Simulation summary

formula; space group; measured; method; remark; result
PbSbO2Br; Cmcm; PbSbO2Br (alloy, I4/mmm): band gap 2.67 eV (UV/Vis diffuse reflectance); r²SCANh; -; "theoretical direct band gap 2.93 eV; ρ_calc 7.31 g/cm^3; decomposition energy ΔE_d (compound minus competing phases) -42 meV/atom"
W3B8; Fmmm; -; DFT (r2SCAN); -; formation energy from the elements -0.22 eV per atom
lutetium selenide (Lu2Se3); Pnma; -; r²SCAN+rVV10; -; V/N 24.3 Å3/atom
CoGeO4; Cmmm; -; DFT (r2SCAN); -; "ρ_calc 6.01 g/cm^3; decomposition energy ΔE_d (compound minus competing phases) 50 meV/atom; cohesive energy per atom 4.74 eV per atom; DOS at E_F 0.08 per eV per atom"
Li2GeTeO6; R3; -; DFT (r2SCAN); -; "shear modulus 39 GPa; elastic modulus 103 GPa"
Li2FeO4; Pmn21; -; r²SCAN+U; -; theoretical direct band gap 1.90 eV
FeRuCl6; P312; -; r²SCAN+U+rVV10; -; formation energy from the elements -0.90 eV per atom
Na-Sc-Pt-Cd compound NaScPt2Cd4; P4/mmm; -; DFT (r2SCAN); -; "ρ_calc 10.18 g/cm^3; cohesive energy per atom 2.99 eV per atom; DOS at E_F 0.58 per eV per atom"
CsNiPdF5; Imma; -; a study of an altermagnet's splitting in HSE06 (with r²SCAN+U's k-mesh correction); from a coarse k-mesh; mean AM spin splitting at the HSE06 level 0.006 eV
BaSn2IF5; Pmma; -; r²SCAN+rVV10; -; formation energy from the elements -2.78 eV per atom
Ta7Co4B7Te2; Cm; -; r²SCAN+rVV10; -; V/N 13.1 Å3/atom
UCuAsN; P4/nmm; -; DFT (r2SCAN); -; net magnetic moment μ 0.27 μB per atom
MoCuSi2; P4/nmm; -; DFT (r2SCAN); -; net magnetic moment μ 0.00 μB per atom
cesium lutetium indium chloride (Cs2LuInCl6); Fm-3m; -; DFT (r2SCAN); -; "ρ_calc 3.63 g/cm^3; decomposition energy ΔE_d (compound minus competing phases) 26 meV/atom; cohesive energy per atom 3.77 eV per atom"
manganese telluride (MnTe); F-43m; MnTe (P63/mmc): formation enthalpy -108.7 kJ/mol (powder, 298 K, EMF with liquid electrolyte); r²SCAN+rVV10; -; formation energy from the elements -0.54 eV per atom
LaEuO2Se; Cmcm; -; DFT (PBE); -; V/N 20.4 Å3/atom
platinum tin fluoride (PtSnF8); C2/c; -; DFT (r2SCAN); -; net magnetic moment μ 0.00 μB per atom
NiAsS; P213; -; a Pourbaix diagram (r²SCAN, with tabulated energies of ions and oxides); -; "dissolved plus gaseous atom fraction on an O- and H-free basis (pH = 0, E = 0 V) 100 %; Pilling–Bedworth ratio for the O-containing solids formed at pH 0 and 0 V 0.0; ΔG_pbx (pH 0, 0 V) 0.24 eV per atom"
AgMnTeO6; C2; -; DFT (PBE); -; formation energy from the elements -0.97 eV per atom
copper nickel manganese fluoride (Cu2Ni2MnF10); P2_1/c; -; r²SCAN+U; -; V/N 11.6 Å3/atom
gadolinium scandium germanide (GdSc2Ge2); I4/mmm; -; DFT (r2SCAN); -; formation energy from the elements -0.77 eV per atom
calcium uranium oxide (CaU2O6); Immm; -; DFT (r2SCAN); -; formation energy from the elements -3.56 eV per atom
lithium beryllium chloride (LiBeCl3); C2; -; DFT (r2SCAN); -; bulk modulus 15 GPa
Pd-Au-Bi compound PdAu3Bi2; R-3m; -; DFT (PBE); -; "ρ_calc 14.35 g/cm^3; decomposition energy ΔE_d (compound minus competing phases) 54 meV/atom; cohesive energy per atom 3.06 eV per atom; DOS at E_F 0.57 per eV per atom"
scandium nickel aluminum silicide (Sc3Ni4Al2Si2); Immm; -; DFT (PBE); -; V/N 15.0 Å3/atom
barium iron zirconium oxide (Ba2FeZrO6); R-3m; -; r²SCAN+U; -; formation energy from the elements -2.90 eV per atom
lutetium aluminum oxide (LuAlO3); Pnma; -; hybrid DFT (HSE06); -; formation energy from the elements -3.43 eV per atom
lead copper fluoride (PbCuF6); P-1; -; DFT (PBE); -; "ρ_calc 5.09 g/cm^3; decomposition energy ΔE_d (compound minus competing phases) -12 meV/atom; cohesive energy per atom 3.42 eV per atom; DOS at E_F 0.11 per eV per atom"
potassium bismuth titanium oxide (KBiTi2O6); Pmm2; -; r²SCAN+U; -; formation energy from the elements -2.69 eV per atom
KInI4; I-42m; -; the RPA on the volume (on PBEsol's orbitals); -; RPA equilibrium volume 46.56 Å3/atom
Cs2GeI2Cl4; I4/mmm; -; DD-r²SCANH with spin-orbit coupling; -; excess of the smallest direct bandgap over the fundamental bandgap at the DD-r2SCANH level 0.00 eV
cesium copper cadmium selenide (CsCuCdSe2); I-4m2; -; DFT (r2SCAN); -; electronic contribution to the dielectric constant from r2SCAN 5.63